compound; symmetry; case; functional; remark; electron affinity [eV]; experimental value
Cd₂OS (010) surface; Cm; 3.9 Å thick film; DFT-r2SCAN; -; 4.0; -
NaGaO2; I-42d; (110) surface, 5.5 Å film; DFT-r2SCAN; -; 2.9; -
NaBaAgSnSe₄ (100) surface; I4̄; 11.1 Å thick film; N12-SX; -; 3.7; -
Na₂CuF₄ (010) surface; P2₁/c; 9.2 Å thick film; DFT-PBEsol; -; 4.4; -
CdHgSe2; Cm; (010) surface, 8.7 Å film; DFT-r2SCAN; -; 4.5; -
LaLuO₃ (112̄0) surface; P3m1; 5.6 Å thick film; AM05; -; 0.7; -
ZrS₂; R3̄m; freestanding sheet, N = 4 layers; HSE06+D3; -; 5.2; -
K₃BiO₄ (100) surface; P1̄; 12.1 Å thick film; DFT-r2SCAN; -; 2.8; -
AuBiAs; P213; (001) surface, 6.6 Å film; BLYP; -; 4.1; -
Ge₃Si₂C (100) surface; I4̄m2; 7.4 Å layer with hydrogen surface passivation; r2SCAN+D3(BJ); -; 3.6; -
BaCa₃Se₄ (110) surface; P4/mmm; 15.3 Å thick film; DFT-r2SCAN; -; 2.1; -
AgAlS2; Pna21; (010) surface, 3.9 Å film; mBEEF; -; 3.3; -
Cd₄HgTe₅ (100) surface; I4̄m2; 6.9 Å thick film; rev-vdW-DF2; -; 3.9; -
In₇GaSe₅S₃; Pm; freestanding sheet, number of layers: 1; HISS; doubtful; 4.0; -
MoSSe; R3m; freestanding sheet, number of layers: 1; r2SCAN+D3(BJ)+SOC; doubtful; 4.6; -
MgCdHgTe₃ (010) surface; Cm; 6.9 Å thick film; DFT (LDA); -; 4.0; -
MgZn₂P₂ (112̄0) surface; P3̄m1; 9.8 Å thick film; TASK; -; 2.9; -
CdSnSb₂; -; (110)-cut slab, t ≈ 14 Å, outermost Sb atoms replaced with P; DFT-HSE06; -; 4.3; -
PbCd₃Se₂Te₂ (010) surface; Amm2; 10.1 Å thick film; DFT-r2SCAN; -; 3.5; -
Be2ZnTe3; Cc; (010) surface, 6.1 Å film; DFT (LDA); -; 3.9; -
Ca2NF; Fd-3m; (001) surface, 12.3 Å film; r2SCAN+D3(BJ); -; 1.3; -
Th₂S₂SeH₂; -; arsenic on the selenium site in a sheet, 1-in-4 replacement; r2SCAN+D4; -; 6.9; -
RbScS₂; -; (112̄0)-cut slab, t ≈ 10 Å, outermost Rb atoms replaced with Na; DFT-PBEsol; -; 3.4; -
InSnI3; C2/m; (110) surface, 12.9 Å film; DFT-HSE06; -; 3.5; -
LaCN2F; P21/m; (110) surface, 6.3 Å film; rev-vdW-DF2; doubtful: the cells may differ in a second way, such as a distortion that only some of them made, so their differences needn't come from the stated change; 2.1; -
CaZnSi; P63/mmc; (11-20) surface, 8.4 Å film; DFT-r2SCAN; -; 3.3; -
Hg₃Se₂Te (010) surface; Cc; 6.7 Å thick film; DFT-PBEsol; -; 4.4; -
Tl₂CO₃ (001) surface; C2/m; 6.4 Å thick film; DFT-HSE06; -; 2.0; -
MgCdZn₃Te₅ (112̄0) surface; R3m; 4.4 Å thick film; vdW-DF2; -; 3.7; -
Rh2O3(II)-type Ga₂O₃ (100) surface; -; 7.4 Å thick film; r2SCAN+D3(BJ); -; 3.6; Ga2O3 (C2/m): electron affinity 4 eV (single crystal, (100) face, photoemission spectroscopy)
ZrPbO₄ (110) surface; I4₁md; 7.4 Å thick film; DFT-r2SCAN; -; 6.3; -
Hf₂Zr₃Se₁₀; C2/m; freestanding sheet, N = 2 layers; r2SCAN+D3(BJ); -; 5.1; -